Computed values

4H-silicon carbide, +1.5% equibiaxial strain in (0001), other strain components zero
functional: PBE
remark: without LO-TO splitting
maximum zone-center phonon frequency (no LO-TO splitting): 876 cm^-1
expt.: unstrained SiC (3C (zinc blende), F-43m): highest zone-centre phonon = 797.5 cm⁻¹ (292 K, FTIR reflectance)

TaMo3C4 (Cmmm)
functional: PET-OMAD-S (machine-learned potential)
remark: without LO-TO splitting
maximum zone-center phonon frequency (no LO-TO splitting): 709 cm^-1

Hf2LaKO6 (Amm2)
functional: MACE-MPA-0 (machine-learned potential)
remark: without LO-TO splitting
maximum zone-center phonon frequency (no LO-TO splitting): 763 cm^-1

Sn2ZnCdO6 (R3)
functional: SevenNet-l3i5 (machine-learned potential)
remark: without LO-TO splitting
maximum zone-center phonon frequency (no LO-TO splitting): 581 cm^-1

PbLi2Sb2O7 (I4/mmm)
functional: PBE
remark: without LO-TO splitting
maximum zone-center phonon frequency (no LO-TO splitting): 689 cm^-1

NbP (I41md)
functional: SevenNet-0 (machine-learned potential)
remark: without LO-TO splitting
maximum zone-center phonon frequency (no LO-TO splitting): 308 cm^-1
expt.: highest zone-centre phonon = 391 cm⁻¹ (single crystal, Raman at room temperature)

Al2Cu (P4/mmm)
functional: r²SCAN
remark: without LO-TO splitting
maximum zone-center phonon frequency (no LO-TO splitting): 355 cm^-1

Al6P4SbAs (Cm)
functional: PBEsol
remark: without LO-TO splitting
maximum zone-center phonon frequency (no LO-TO splitting): 435 cm^-1

ZnMgTe2 (R3m)
functional: BLYP
remark: without LO-TO splitting
maximum zone-center phonon frequency (no LO-TO splitting): 248 cm^-1

InGaN2 (P3m1), at 3 GPa
functional: PET-OMAD-S (machine-learned potential)
remark: without LO-TO splitting
maximum zone-center phonon frequency (no LO-TO splitting): 657 cm^-1

GaP (gallium(III) phosphide)
functional: PBE+D3
remark: without LO-TO splitting
maximum zone-center phonon frequency (no LO-TO splitting): 360 cm^-1
expt.: highest zone-centre phonon = 367 cm⁻¹ (zinc blende, Raman spectroscopy)

MgZn4S5 (R3m), +3% biaxial strain in the (0001) plane, other dimensions held
functional: r²SCAN
remark: without LO-TO splitting
maximum zone-center phonon frequency (no LO-TO splitting): 373 cm^-1

MnTiSr2Te6 (P-3m1)
functional: MACE-MPA-0 (machine-learned potential)
remark: without LO-TO splitting
maximum zone-center phonon frequency (no LO-TO splitting): 209 cm^-1

rock-salt TiN (Fm-3m), +2.4% biaxial strain in the (001) plane
functional: GFN1-xTB (tight binding)
remark: without LO-TO splitting
maximum zone-center phonon frequency (no LO-TO splitting): 332 cm^-1

KTaO3 (KTO) (Pm-3m)
functional: PBE
remark: without LO-TO splitting
maximum zone-center phonon frequency (no LO-TO splitting): 506 cm^-1
expt.: highest zone-centre phonon = 543 cm⁻¹ (powder, 300 K, infrared reflectivity)

Ge3Si (R3m), (10-10) in-plane biaxial strain of -1%
functional: PBE
remark: without LO-TO splitting
maximum zone-center phonon frequency (no LO-TO splitting): 392 cm^-1